Computed values

perovskite SrGeO3 by hybrid DFT (HSE06) -> ΔHf -2.3 eV/atom
Mg2Zn3Si4As9 [C2] by DFT (r2SCAN) -> total magnetic moment per atom 0.0 μB per atom
B2O3 [Cc] by a learned potential, on a structure that the potential relaxed and DFT didn't -> MLIP-relaxed volume (no DFT relaxation) 11.36 Å^3/atom, MLFF formation energy E_form of the MLFF-optimised structure without DFT re-optimisation -2.644 eV/atom, machine-learned force field energy above the hull of competing phases (MLFF-optimised geometry, not optimised by DFT) 43 meV per atom [lab value: B2O3 (P3121): volume = 9.05 Å³/atom (diffraction); B2O3 (phase not stated): formation enthalpy = -306.1 kcal/mol (298 K)]
SrPb4(PO4)3(OH) [P63] by hybrid DFT (HSE06) -> calculated Eg (direct) 5.29 eV, calculated band gap in the presence of spin-orbit coupling 4.77 eV
thortveitite-type Mg2P2O7 by hybrid DFT (HSE06) -> ΔHf -2.7 eV/atom
millerite (NiS) by DFT (r2SCAN) -> total magnetic moment per atom 0.0 μB per atom
YCuOS [Cmme] by hybrid DFT (HSE06) -> calculated Eg (direct) 2.26 eV
CaTiO3 [Pnma] by DFT-LDA -> orientation-averaged dn/dp -1.18 10⁻³ per GPa, maximum stress-optic constant C 4.79 per TPa, largest longitudinal-mode acousto-optic figure of merit 0.57 10⁻¹⁵ s³/kg, largest Brillouin scattering figure of merit n⁷p²/ρv 52.3 10⁻⁹ m² s/kg
CuGeSiP3 [Cc] by r2SCAN+rVV10 -> ΔHf -0.2 eV/atom
BaCu2In3 [P6/mmm] by DFT (PBEsol) -> ρ 7.51 g/cm3, N(EF) 0.37 per eV per atom
LiCuGe2Te3 [R3m] by DFT (PBE) -> ρ 5.80 g/cm3, energy relative to competing phases 71 meV per atom, cohesive energy 3.06 eV/atom
NaCaTa2O6 [Amm2] by r2SCAN+rVV10, for the best-conducting or the mean polarisation -> threshold energy for interband transitions to give ε″ = 1 (most conductive or averaged polarisation) 0.94 eV, ħω_p of the lowest plasmon (most conductive polarisation or polarisation average) 2.06 eV
NiCu4Zn [Cmmm] by DFT (r2SCAN) -> spectral bandwidth of optical hyperbolicity 0.00 eV, CIE 1976 a,b chroma 5, L* value 85, CIE a* 0.00, CIELAB yellow-blue coordinate b* 5, smallest principal plasma frequency ħω_p 6.62 eV
perovskite HoScO3 by DFT (r2SCAN) -> ΔHf -3.9 eV/atom
CaGa2As2 [R-3m] by hybrid DFT (HSE06) -> calculated band gap Eg 0.4 eV
Ra3SrBi2 [Immm] by anisotropic Eliashberg theory in PBEsol -> Tc obtained by solving the anisotropic Eliashberg equations 0.4 K
YCu3Ga2 [Cmmm] by DFT (r2SCAN) -> ρel-ph (T = 300 K, lowest-resistivity direction) 11.07 μΩ cm, electrical resistivity anisotropy ratio (max/min) 1.31, r2SCAN electron-phonon resistivity at 77 K in the Ziman approximation 2.10 μΩ cm, temperature coefficient of resistivity (TCR) due to electron-phonon scattering at 300 K, calculated with r2SCAN 0.356 % per K, Drude relaxation time at 300 K (r2SCAN) 11.5 fs, Drude plasma frequency calculated with r2SCAN 5.88 eV
Nb2SnB [P63/mmc] by DFT (r2SCAN) -> spectral bandwidth of optical hyperbolicity 0.00 eV, CIE 1976 a,b chroma 4, L* value 72, CIE a* 0.00, CIELAB yellow-blue coordinate b* -4, smallest principal plasma frequency ħω_p 4.02 eV
Na3CuO2 [Ibam] by DFT (r2SCAN) -> ΔHf -1.2 eV/atom
BiAsTeSe2 [P3m1] by r2SCAN+D4 -> mean atomic volume 28 Å^3/atom
AgPbOBr [P4/nmm] by r2SCAN+rVV10 -> ΔHf -0.8 eV/atom
Ra2BiNbO6 [R-3] by DFT (r2SCAN) -> mean atomic volume 16 Å^3/atom
Y3TiBi5 [P63/mcm] by r2SCAN+rVV10 -> ρ 9.28 g/cm3, energy relative to competing phases 70 meV per atom, cohesive energy 4.17 eV/atom, N(EF) 0.35 per eV per atom
SiO2 [C2/m] by DFT (r2SCAN) -> mean atomic volume 19 Å^3/atom [lab value: volume = 18.43 Å³/atom (298 K, diffraction)]
BeP8 [P-31m] by DFT (r2SCAN) -> ρ 3.34 g/cm3, energy relative to competing phases 336 meV per atom, cohesive energy 3.23 eV/atom, N(EF) 0.36 per eV per atom
Bi6O4S5 [I4/mmm] by r2SCAN+rVV10, averaged at 300 K -> direction-averaged hole mass 0.91 m0
AlN [F-43m] by DFT (r2SCAN) -> ΔHf -1.6 eV/atom [lab value: AlN (hexagonal, P63mc): formation enthalpy = -318.6 kJ/mol, or -1.651 eV/atom]
orthorhombic SiS2 by r2SCAN+D3 -> highest zone-centre vibrational wavenumber excluding the longitudinal-optical (LO) shift 626 1/cm, strongest Raman mode frequency 435 1/cm, absolute Raman efficiency of the dominant line at wavenumbers greater than 50 cm⁻¹ 642.2 10⁻⁹ per cm and steradian, integrated intensity of the strongest Raman peak relative to the total above 50 cm⁻¹ (LO modes excluded) 51 %, Raman efficiency summed over all non-longitudinal modes above 50 cm⁻¹ 1257.9 10⁻⁹ per cm and steradian [lab value: highest zone-centre phonon = 630 cm⁻¹ (bulk chain structure of edge-sharing tetrahedra, Raman)]
Ta2Ga6SnC [R-3m], wavelength: 532, thickness: 10 by PBEsol, for the best-conducting or the mean polarisation -> ħω_p of the lowest plasmon (most conductive polarisation or polarisation average) 15.77 eV
Na2Ca2I3Br3 [R32] by DFT (r2SCAN) -> ΔHf -1.8 eV/atom
Li4Mn2CuAs3 [P63/mmc] by DFT (r2SCAN) -> mean atomic volume 17 Å^3/atom
WOBr3 [Immm] by DFT (r2SCAN) -> mean atomic volume 27 Å^3/atom